Calculated properties

Calculations on the (101) surface of TaCo4Al5 (space group No. 123) (5.6-Å-thick slab) with vdW-DF yield a calculated electronic band gap of 0.00 eV.

With rev-vdW-DF2, we obtain for the (001) surface of AgPbAsS3 (space group P21/c) (10.9 Å film) a calculated electronic band gap of 1.60 eV.

With DFT-HSE06, we obtain for HAlTeO5 (space group No. 15) a calculated electronic band gap of 3.63 eV.

Calculations on the (010) surface of Bi5Sb7 (space group Cm) (19.9 Å film) with BEEF-vdW yield a calculated electronic band gap of 0.27 eV.

Calculations on the (100) surface of ScNiCu (space group No. 63) (3.9-Å-thick slab) with HSEsol yield a calculated electronic band gap of 0.00 eV.

With HISS, we obtain for a (010) film of NbW (about 11 Å thick ({100} on the underlying cubic axes)) a calculated electronic band gap of 0.00 eV.

With DFT-HSE06, we obtain for the (110) surface of Nb5Mn (space group No. 123) (9.0-Å-thick slab) a calculated electronic band gap of 0.00 eV.

Calculations on orthorhombic LaGaO3 with B3PW91 yield a calculated electronic band gap of 5.69 eV. In experiments on it, the band gap is 4.4 eV (orthorhombic perovskite).

With DFT-PBEsol, we obtain for Sn3GeCSi7 (space group Cm) a calculated electronic band gap of 0.00 eV.

Calculations on the (11-20) surface of NbW2AlN4 (space group No. 156) (6.0-Å-thick slab) with DFT-HSE06 yield a calculated electronic band gap of 0.38 eV.

With HSE12s, we obtain for the (001) surface of ZrTiSi (space group I4/mmm) (7.3 Å film) a calculated electronic band gap of 0.00 eV.

With DFT-PBEsol, we obtain for the (100) surface of HfZrCoSi2 (space group No. 119) (5.7-Å-thick slab) a calculated electronic band gap of 0.00 eV.

With DFT-HSE06, we obtain for the (001) surface of TaRhP (space group No. 62) (14.3-Å-thick slab) a calculated electronic band gap of 0.00 eV. In the lab, bulk TaRhP (C37 (Co2Si type), Pnma) shows a band gap of 0 eV (a metal, no gap).

Calculations on La5SiTe4 (space group No. 87) with DFT-HSE06 yield a calculated electronic band gap of 0.00 eV.

With DFT-HSE06, we obtain for Au2HgO4 (space group No. 88) a calculated electronic band gap of 2.13 eV.

Calculations on a thin film exposing the (11-20) face of AgInSe2 (slab thickness of about 9 Å, surface indexed in the ordered cell) with DFT-HSE06 yield a calculated electronic band gap of 1.49 eV.

With HSE12s, we obtain for the (100) surface of Ba8Ca (space group No. 139) (19.1-Å-thick slab) a calculated electronic band gap of 0.00 eV.

With HISS, we obtain for the (001) surface of Bi2Te2Se (space group No. 11) (11.9-Å-thick slab) a calculated electronic band gap of 0.79 eV. Experiment gives bulk Bi2Te2Se (tetradymite, rhombohedral, R-3m) a band gap of 0.26 eV (powder, 300 K, diffuse reflectance FT-IR).

With BEEF-vdW, we obtain for the (100) surface of ScTaGa (space group No. 129) (9.7-Å-thick slab) a calculated electronic band gap of 0.00 eV.

Calculations on the (100) surface of TlFeS2 (space group C2/m) (15.1 Å film) with DFT (LDA) (remark: not the ground state; doubtful) yield a calculated electronic band gap of 0.00 eV.

Calculations on Ta3W2Al6 (space group Cmmm) with DFT-r2SCAN yield a calculated electronic band gap of 0.00 eV.

With HSE12s, we obtain for Ag2ZnSiS2Se2 (space group No. 1) a calculated electronic band gap of 1.99 eV.

With HSEsol, we obtain for an isolated sheet of Te2Se (space group No. 160) (2-layer stack) a calculated electronic band gap of 0.63 eV.

Calculations on EuCa2Sn4 (space group No. 71) with DFT-HSE06 yield a calculated electronic band gap of 0.00 eV.